Simulation summary

DFT-r2SCAN gives NiCoW$_2$Si$_2$ (space group Cmcm) a volume of 12.1 Å^3/atom.
DFT-r2SCAN gives CoNbO4 (space group C2/m) a volume of 11.7 Å^3/atom. In the lab, it shows a volume of 11.76 Å³/atom (diffraction).